First-principles data

Experimentally, Nb3Sb (Pm-3n) has a band gap of 0 eV (A15, a metal, no gap). At the LDA level, Nb3Sb (Pm-3n, no. 223) shows a calculated band gap E_g of 0.0 eV. In experiments on In2O3 (Ia-3), the band gap is 2.6 eV (298 K, indirect). According to PBEsol, In2O3 (P-3m1) has a calculated band gap E_g of 0.7 eV. According to LDA, a 2D slab of SnSTe (parallel bilayer, Te-on-Te stacking) has a calculated band gap E_g of 0.0 eV. At the LDA level, a 2D slab of ordered InTe0.5Se0.5 (double layer, interlayer rotation 180°, Se at the Te top site) shows a calculated band gap E_g of 0.7 eV. In experiments on LiBr (Fm-3m), the band gap is 7.6 eV (NaCl structure). According to GW (G₀W₀@PBE), rock salt LiBr has a calculated band gap E_g of 7.1 eV. At the PBE level, a sheet of GeBrI (two layers, parallel, I over Ge) shows a calculated band gap E_g of 1.9 eV. At the LAK level, a sheet of WS2 (two layers, parallel, S over W) shows a calculated band gap E_g of 1.6 eV. According to rev-vdW-DF2, a 2D slab of GeC (double layer, interlayer rotation 180°, C at the Ge top site) has a calculated band gap E_g of 1.8 eV. According to HSE06@PBE, CsSnClIBr (P4/mmm, no. 123) (superlattice with a 1 + 1 repeat) has a calculated band gap E_g of 0.8 eV. According to SCAN, RbLiS (P4/nmm) has a calculated band gap E_g of 3.4 eV. According to SCAN, SnPbSi2Ge4 (P3m1, no. 156) (superlattice with a 2 + 2 repeat) has a calculated band gap E_g of 0.0 eV. According to PBE, ordered Mo0.5W0.5B2 (P-3m1, no. 164) (superlattice with a 4 + 4 repeat) has a calculated band gap E_g of 0.0 eV. According to PBE+D3(BJ), a sheet of Cr2S2Se (two layers, parallel, S over S) has a calculated band gap E_g of 0.0 eV. According to rSCAN, a 2D slab of GeSb2Se4 has a calculated band gap E_g of 0.3 eV. At the LDA level, a 2D slab of CdCl2 (parallel bilayer, Cl-on-Cl stacking) shows a calculated band gap E_g of 3.7 eV. According to PBEsol, ordered Ge0.5Sn0.25Si0.25O2 (P1, no. 1) (superlattice with a 2 + 2 repeat) has a calculated band gap E_g of 3.0 eV. At the PBE level, SnPbSi2CGe3 (Pmm2, no. 25) (superlattice with a 1 + 1 repeat) shows a calculated band gap E_g of 0.0 eV. According to optB88-vdW, AlSbO4 (P6_3mc, no. 186) has a calculated band gap E_g of 2.1 eV. According to r2SCAN, NbWSe2S2 (P-6m2, no. 187) (superlattice with a 4 + 4 repeat) has a calculated band gap E_g of 0.0 eV. According to PBEsol, KLiTe (P4/nmm, no. 129) has a calculated band gap E_g of 2.5 eV. At the WC level, Ni2Pd2SiGe3 (Pm) (1 + 1 superlattice) shows a calculated band gap E_g of 0.0 eV. Experimentally, Si (Fd-3m) has a band gap of 1.17 eV (diamond cubic, 0 K, literature experimental gap versus temperature). According to GW (G₀W₀@PBE), diamond cubic Si (Fd-3m) has a calculated band gap E_g of 1.1 eV. At the PBE+D3(BJ) level, a sheet of InGaSeTe (two layers, parallel, Se over Te) (remark: doubtful: the gap is so narrow that the bands may be crossed or inverted) shows a calculated band gap E_g of 0.1 eV. According to HSE06@PBE, MgCdZn2S3Te (Pmm2) (3 + 3 superlattice) (remark: doubtful: differences from other cells or methods may come from unequal k-meshes, smearings or other settings) has a calculated band gap E_g of 1.2 eV.